First-principles data

[DFT (r2SCAN)] selenospinel Rh₂CuSe₄: atomic volume = 19.6 Å³ per atom
[SevenNet-0 (machine-learned potential)] K3TaNb2O9 (P4/mmm): atomic volume = 13.3 Å³ per atom
[DFT-PBEsol] K₂SeBr₆ (Fm3̄m), (001) biaxial strain, ε = -0.5%: atomic volume = 30.7 Å³ per atom [lab value: unstrained K2SeBr6 (Fm-3m): volume = 30.91 Å³/atom (diffraction)]
[PBE+D3(BJ)] Pt₄S₃Se₃Te₂ (Pm): atomic volume = 20.6 Å³ per atom
[PBE+D3(BJ)] NbSSe (P6₃mc): atomic volume = 20.0 Å³ per atom
[PET-OMat-S (machine-learned potential)] RuMoN (I4̄m2), at 8 GPa: atomic volume = 11.5 Å³ per atom
[DFT (LDA)] Zr2SeS (Imm2): atomic volume = 18.2 Å³ per atom
[DFT-PBE] TaTi2VSi4 (Pmmm), -1.2% biaxial strain in the (001) plane: atomic volume = 14.4 Å³ per atom
[PBE+U] Co₃AsO₄F₃ (R3): atomic volume = 16.5 Å³ per atom
[MACE-MPA-0 (machine-learned potential)] Al₃PAs₂ (P3m1), -1% [112̄0] uniaxial strain: atomic volume = 22.3 Å³ per atom
[DFT-PBE] AgNaB₂Te₄ (I422): atomic volume = 24.6 Å³ per atom
[DFT-PBEsol] GeInSbSe₄ (I4̄m2): atomic volume = 24.8 Å³ per atom